| compound | space group | case | theory | remark | result | experimental value |
|---|---|---|---|---|---|---|
| Zn$_2$GaAl$_3$O$_8$ | R$\bar{3}$m | - | r2SCAN | doubtful | hole eff. mass (directional harmonic avg.) 0.887 mₑ | - |
| TiSiO$_4$ | F$\bar{4}$3m | - | PBEsol | - | heat of formation -2.96 eV atom⁻¹ | - |
| KLaMnO$_4$ | P4/nmm | - | PBE+U | - | maximum atom-resolved spin moment 3.060 Bohr magnetons | - |
| Y$_2$InGaO$_6$ | P$\bar{6}$m2 | uniaxial [1$\bar{1}$00] strain of +1% | PBEsol | - | average lateral strain -0.350 % | - |
| ErZn$_5$ | P6/mmm | - | MACE-MPA-0 (machine-learned potential) | - | volume per atom 16.6 Å^3/atom | volume 17.54 Å³/atom (diffraction) |
| Pb4C3Ge | P3m1 | - | rVV10 | - | heat of formation 1.23 eV atom⁻¹ | - |
| Y$_2$SnTiO$_6$ | R32 | - | PBEsol | - | density 5.091 g/cm3; average distance from each atom to its closest neighbor 2.028 Å; unit-cell parameter a 5.791 Å; lattice constant c 14.84 Å; Sn-site bond length averaged over the 3 nearest neighbours 2.253 Å | - |
| orthorhombic CaBr$_2$ | - | (100) biaxial strain, ε$_∥$ = +2.4%, ε$_⊥$ = 0 | B3LYP | - | calculated energy gap 6.21 eV | - |
| C11b NbSi$_2$ | I4/mmm | (001) biaxial strain, ε$_∥$ = +1%, ε$_⊥$ = 0 | LDA | without LO-TO splitting | highest Γ-point phonon frequency 332 cm^-1 | - |
| zincblende CuBr | - | +1% (001) biaxial strain | GFN1-xTB (tight binding) | - | lowest zone-center optical phonon frequency (negative if imaginary) 164.8 cm^-1 | - |
| Ti$_2$CN | R$\bar{3}$m | - | PET-OMat-S (machine-learned potential) | - | relative energy vs. P$\bar{3}$m1 ordering -22.70 meV atom⁻¹ | - |
| CoNi$_3$Sn$_4$ | R3 | - | r2SCAN | doubtful: it includes the strain energy of another functional's geometry | heat of formation 0.10 eV atom⁻¹ | - |
| PtS$_2$ | P$\bar{3}$m1 | uniaxial [1$\bar{1}$00] strain of +2% | PBE+D3(BJ) | - | strain energy 3.748 meV atom⁻¹; uniaxial stress (+ tensile, − compressive) 3.554 GPa | - |
| Y2MgP2Br2 | R3m | - | r2SCAN | - | density 3.503 g/cm3; average distance from each atom to its closest neighbor 2.623 Å; unit-cell parameter a 8.204 Å; lattice constant c 20.68 Å; avg. 1NN shell distance (Mg site) 2.484 Å | - |
| CrNbO$_4$ | I4$_1$md | constrained to the VNbO$_4$ lattice | PBE | - | maximum atom-resolved spin moment 2.741 Bohr magnetons | - |
| AlGa$_3$O$_6$ | R3 | +1% (0001) biaxial strain | PBE | - | calculated minimum direct band gap 3.056 eV | Al0.5Ga1.5O3 (alloy, monoclinic beta, C2/m): band gap 5.15 eV (film, XPS energy loss onset) |